DFT results

## AgCuCl2 [P3m1, #156], (11-20) surface plane, d_slab = 3.9 Å
GGA-PBE results
electron affinity χ: 3.71 eV

## NiPd3GeSi3 [Pm, #6]
r²SCAN results
density of states within about 0.4 eV of the Fermi energy: 0.269 states/eV per atom

## ordered W0.5Mo0.5O2 [Cm, #8], sheet, layer count 5
HSEsol results
ionization energy: 6.98 eV

## Al2GaPAs2 [Imm2], (100) surface, 7.9 Å film
GGA-PBE results
remark: doubtful: it includes the strain energy of another functional's geometry
surface energy: 0.70 J m⁻²

## C54 TiSi2, (001) surface plane, d_slab = 10.7 Å
RPBE results
density of states within about 0.2 eV of the Fermi energy: 0.584 states/eV per atom

## GaAl3Sb3As [Pm, #6]
r²SCAN results
directionally averaged hole effective mass (harmonic mean): 0.212 m_0
arithmetic mean of the Voigt and Reuss shear moduli: 34.74 GPa
polycrystalline Young's modulus (Hill): 87.22 GPa
formation energy referenced to the Pm phases of GaAl3Sb4 and GaAl3As4: 24.20 meV atom⁻¹
Poisson's ratio (Hill): 0.255
Vickers hardness predicted by an empirical model: 5.246 GPa

## Au [Im-3m, #229], (110) surface plane, d_slab = 4.6 Å
GGA-PBEsol results
work function Φ: 5.46 eV
measured: Au (fcc, Fm-3m): work function 5.2 eV (single crystal, (110) face)

## low cristobalite (SiO2), (001) surface plane, d_slab = 8.9 Å
PET-OMat-S (machine-learned potential) results
surface energy: 1.91 J m⁻²
measured: SiO2 (amorphous): mean surface energy 0.27 J/m² (surface enthalpy)

## TiO [P-62m], (10-10) surface, 11.4 Å film
MACE-MPA-0 (machine-learned potential) results
surface energy: 1.14 J m⁻²

## CaSb2 [P2_1/m, #11], (010) surface plane, d_slab = 10.7 Å
r²SCAN results
density of states within about 0.2 eV of the Fermi energy: 0.666 states/eV per atom

## perovskite NaSbO3 [Pnma], (100) surface, 11.0 Å film
PET-OMat-S (machine-learned potential) results
surface energy: 1.08 J m⁻²

## Fe3CuCo4Mn4Ni4 [I4mm, #107]
GGA-PBE results
ρ_calc: 8.075 g/cc
mean NN distance: 2.453 Å
unit-cell parameter a: 5.778 Å
lattice parameter c: 11.35 Å
mean nearest-neighbour (NN) distance of iron for a coordination number of 8: 2.458 Å
mean nearest-neighbour (NN) distance of copper for a coordination number of 8: 2.509 Å

## PbI2 [P6_3mc, #186], sheet, 1 monolayer
PBEsol+D3(BJ) results
ionization energy: 6.35 eV

## body-centered cubic Nb
DFT-LDA results
volume: 17.0 Å³/atom
measured: volume 18.07 Å³/atom (diffraction)

## MgTiO3 [C2/m], (100) surface, 12.7 Å film
PBE+U results
electron affinity χ: 3.69 eV

## Bi2Te3 [R-3m, #166], sheet, 1 monolayer
PBE+D3(BJ) results
electron affinity χ: 4.31 eV
measured: Bi2Te3 (R-3m): electron affinity 5.2 eV

## Y4C4IBr3, sheet
PET-MAD-S 1.6 (machine-learned potential) results
E_f: -1.33 eV/atom

## KSbSe2 [P2/c], (001) surface, 18.8 Å film
r²SCAN results
ionization energy: 5.03 eV

## ordered In0.5Ga0.5Bi [P-4m2, #115], (001) surface plane, d_slab = 14.4 Å
WC results
work function Φ: 4.15 eV

## rock-salt TiN [Fm-3m]
GGA-PBEsol results
unit-cell parameter a: 4.206 Å
ρ_calc: 5.524 g/cc
mean NN distance: 2.103 Å
mean nearest-neighbour (NN) distance of titanium for a coordination number of 6: 2.103 Å
measured: a = 4.235 Å (powder X-ray diffraction), density 5.4 g/cm³ (cubic, 293 K)

## SnSi2Ge3 [Pmn21], (100) surface, 4.0 Å film, hydrogen-capped
GGA-PBEsol results
electron affinity χ: 3.05 eV

## Sb2Se3, point defect I(Se) (site 1 of 3) in a sheet, 16.7% I-doped
WC results
remark: doubtful
work function Φ: 4.31 eV

## Sn2GeSe6 [P-31m]
SevenNet-0+D3(BJ) (machine-learned potential) results
second-order elastic constant C44: 3.21 GPa

## fluorite-type CoSi2 [Fm-3m, #225], (111) surface plane, d_slab = 12.2 Å
WC results
work function Φ: 5.06 eV
measured: CoSi2 (Fm-3m): work function 4.4 eV

## ilmenite-type NaNbO3, (10-11) surface plane, d_slab = 13.4 Å
r²SCAN results
computed E_g: 4.26 eV
measured: bulk NaNbO3 (Pbcm): band gap 3.4 eV (photoconductivity)

## ZrVC2 [R-3m, #166], (11-20) surface plane, d_slab = 7.8 Å
DFT-LDA results
work function Φ: 3.93 eV

## Al2CS [R3m, #160]
GGA-PBE results
average electron effective mass: 0.33 m_0

## ordered Si0.5Ge0.5 [P3m1, #156], point defect Bi(Ge) (next to 4 Si), substitution level 1/16
r²SCAN results
remark: doubtful: it includes the strain energy of another functional's geometry
substitution energy E_sub: 1.83 eV

## B2NP [R3m, #160], point defect B(P) (q = 0), 52-atom supercell, elemental reference states
r²SCAN results
formation energy: 0.82 eV

## TaReSi4 [C2/m]
vdW-DF2 results
remark: doubtful: it includes the strain energy of another functional's geometry
E_f: 0.05 eV/atom

## In4PAs2Sb [Pmm2]
DFT-LDA results
E_f: -0.17 eV/atom

## α-AgF2 [Pbca], sheet, 4 layers
r2SCAN+D3(BJ) results
density of states within about 0.2 eV of the Fermi energy: 0.553 states/eV per atom